Calculated properties

When L12 Pt3Pb in Pm-3m is calculated with r²SCAN, the unit cell dimension a is 4.098 Å, the mass per unit volume is 19.12 g/cm^3, the mean nearest-neighbor separation is 2.898 Å and the average nearest-neighbor distance around Pb (CN = 12) is 2.898 Å. In the lab, it shows a = 4.058 Å (L1_2).
We ran r²SCAN on gallium-site cadmium (site 5 of 5) in Ga5Al3P2As6 in Pm (1 in 10) and found that its unit cell dimension a is 6.880 Å, its cell parameter along the b axis is 3.998 Å, its c lattice constant is 13.27 Å, its ⟨dNN⟩ (dopant site, 4-fold coordination) is 2.556 Å and its volumetric strain based on volume per atom is 1.308 %.
We ran r²SCAN on Ti5Ga2C3 in R-3m and found that its unit cell dimension a is 3.074 Å and its c lattice constant is 47.39 Å.
We ran r²SCAN on ruthenium dinitride in Pnnm and found that its unit cell dimension a is 4.068 Å, its cell parameter along the b axis is 4.887 Å and its c lattice constant is 2.709 Å. Experimentally, it has a = 4.073, b = 4.888, c = 2.707 Å (on the paper's own axes).